| formula | space group | case | method | remark | result | experimental value |
|---|---|---|---|---|---|---|
| uncovered (10-10) surface of beta-phase Si3N4 | - | etch step PF3(g) → F (on 1 Si) + PF2 (on 1 N), with the surface's N-Si and N-Si parted (PF3 breaking its P-F bond), 1.32 nm² cell | r²SCAN+rVV10 | - | calculated initial thin-slab band gap including surface states 1.86 eV; calculated gap between the highest occupied and lowest unoccupied levels of the thin slab with adsorbed products, including surface states 2.06 eV | - |
| clean TiN(100) | - | surface Ti atom (bonded to 5 N, and to N of the adsorbate; 0.1 Å below the adsorbate-free surface's top heavy atom) beside intact adsorbed NH3, coverage 0.86 per nm² | PBEsol ΔSCF on r²SCAN+rVV10 geometries | its lab check passed, but had no case like this; its calibration, in a metal, may not carry over | E_B(Ti 2p3/2) (E_F = 0, calibrated to one experimental line) 454.87 eV | - |
| clean Mo(110) surface | - | reaction MoO2Cl2 → MoO2Cl* + Cl* at a full inhibitor layer of pivalic acid (bound by tBuCOOH → C5H9O* + O* + ½ H2; 2.6 per nm²), 1.54 nm² cell, gas at 10 Pa | transition-state theory on r²SCAN+rVV10 | not checked against measurements; from a constrained structure, not a true saddle; the product can fall back, so it assumes a further step that takes 1 s; the top may be a constrained point on the way into the layer; with estimated vibrations | log10(r_net / s⁻¹) per site at 250 °C, competing reactions neglected -1.5; log10(r_net / s⁻¹) per site at 400 °C, competing reactions neglected -4.3; log10(r_net / s⁻¹) per site at 550 °C, competing reactions neglected -6.1 | - |
| amorphous In-Ga-Zn oxide (In:Ga:Zn = 1:3:2) | - | In atom (bonded to 5 O at 2.09 to 2.23 Å), defect-free, quenched sample 2 | r²SCAN with semicore states | such values missed their lab check, which had only other elements; a learned potential made the glass | ¹¹⁵In quadrupole coupling C_Q (eQV_zz/h) 274 MHz | - |
| Si(110) with one H on every top Si atom after H→Br exchange of 0.8 per nm² | - | 1.25 nm² cell | r²SCAN+rVV10 | - | mean atoms-in-molecules (AIM) charge by Bader partitioning for added Br with Si coordination number 1 -0.69 e; mean Br-Si bond length for added Br bonded to 1 Si 2.260 Å | - |
| OH-terminated α-Al2O3(0001) with 15.3 bridging OH nm⁻² | - | band of the bend of CH bonded to two C and Hf (the 7th highest in wavenumber of 8 such; one mode per cell) at the reacting site after the step O-H* + Hf(MeCp)2Me(OMe) → O-Hf(MeCp)2(OMe)* + CH4, 1.4 nm² cell | PBEsol | not checked against measurements; the product may have lower forms; rough, from few k-points | infrared band strength per cell, summed over the two in-plane axes 87 km/mol | - |
| reaction HCl* → Cl* + H* on Si-terminated C54-TiSi2(111) precovered with 8.8 Si per nm² | - | 1.36 nm² cell | rev-vdW-DF2 | - | chlorine-hydrogen distance in the activated complex (bond being broken) 1.69 Å; rigid-slab imaginary frequency at the first-order saddle point, given as a positive number 669 cm^-1; q_Bader(ads) at the TS -0.51 e; zero-point vibrational energy correction to the forward reaction barrier -0.09 eV | - |
| zinc blende BP | - | arsenic interstitial (As_i), charge -1, no free-carrier scattering, 1e20 defects/cm³ | r²SCAN + T-matrix and Boltzmann transport | this method missed its lab check on dopants that give free carriers | mean phonon-defect scattering rate τ⁻¹ at 1.5 THz from the force-constant perturbation V_K alone 0.11 ns⁻¹; mean phonon-defect scattering rate τ⁻¹ at 2 THz from the force-constant perturbation V_K alone 0.35 ns⁻¹; mean phonon-defect scattering rate τ⁻¹ at 3 THz from the force-constant perturbation V_K alone 2.1 ns⁻¹; mean phonon-defect scattering rate τ⁻¹ at 4 THz from the force-constant perturbation V_K alone 8.9 ns⁻¹; mean phonon-defect scattering rate τ⁻¹ at 6 THz from the force-constant perturbation V_K alone 120 ns⁻¹; mean phonon-defect scattering rate τ⁻¹ at 8 THz from the force-constant perturbation V_K alone 130 ns⁻¹ | - |
| monoclinic HfO2 | #14 | - | rev-vdW-DF2 | - | volume 11.6 Å^3/atom | volume 11.53 Å³/atom (diffraction) |
| non-polar orthorhombic (Pbcn) Hf0.5Zr0.5O2 with Gd on 6.25% of the cation sites and F on 3.12% of the anion sites | - | stress-free, one quasi-random Hf15Zr15Gd2O62F2 cell | r²SCAN+rVV10 | - | volume per cation 36.95 Å³ | - |
| amorphous phase of In-Ga-Zn-O with 3:1:1 cation stoichiometry | - | In atom (bonded to 4 O and 1 H; to 5 O without the defect; 1.87 Å from the defect) at an O vacancy holding two H (charge 0; as two H on metals; the missing O was bonded to 3 In; nearest metals In at 2.0 Å, In at 2.2 Å, In at 2.5 Å, Zn at 2.6 Å and In at 3.6 Å) | r2SCAN | not checked against measurements; a learned potential made the glass; with the core hole its sign may differ | initial-state In 1s core-level binding energy shift relative to the In average in the defect-free film 0.55 eV; initial-state In 1s core-level shift (CLS) from the same atom's binding energy in the pristine structure 0.45 eV | - |
| Cl substituting for Al at the Σ3 (112)[1-10] symmetric tilt grain boundary in CsCl-type NiAl | - | 1.24 solute atoms per nm² | r2SCAN | - | minimum Cl–Ni separation 2.32 Å; minimum Cl–Al separation 2.52 Å; Bader charge of the Cl solute -0.83 e; expansion normal to the boundary relative to the clean boundary 0.03 Å | - |
| bare Cu(111) | - | reaction Hf(NMe2)4 → C8H23HfN4* + H* (by C-H scission; Hf(NMe2)4 = tetrakis(dimethylamido)hafnium) at a full inhibitor layer of pivalic acid (bound by tBuCOOH → C5H9O2* + ½ H2; 3.4 per nm²), 1.48 nm² cell | rev-vdW-DF2//r²SCAN+rVV10 | not checked against measurements; a product has no bond to the surface, and might desorb; the inhibitors move aside, over an unknown barrier | ΔE, separated reactants → adsorbed products 0.82 eV | - |
| MgCp2 adsorbed on amorphous SiO2 with 4.1 OH per nm² | - | coverage 0.69 per nm², intact | rev-vdW-DF2//r²SCAN+rVV10 | the same calculation in r2SCAN+rVV10 missed its lab check; partly dissociated, with a bond stretched by over 18%; one small patch, and a learned potential made the glass; the surface is metastable, as it has a lower form | energy of adsorption, negative when adsorption is favorable -0.83 eV | - |
| O vacancy in the vicinity of the a-InGaZnO4/a-SiO2 interface | - | 5.4 Å into the amorphous InGaZnO4 from interface 1, at a site bonded to 2 Ga + 1 In + 1 Zn | HISS | one site in one model; shallow levels aren't counted; a lower structure may be missing | stable defect charge from VBM to CBM of amorphous InGaZnO4 2 e | - |
| an adlayer of Me-amd on Ru(10-11) | - | 1.59 nm² cell, Me-amd: N,N'-dimethylacetamidinate | rev-vdW-DF2 | a forced packing, past saturation | electron work function at a surface coverage of 4.4 nm⁻² 2.52 eV; Δq_Bader per adsorbate (mean, negative for electron gain) at 4.4 nm⁻² -0.49 e | - |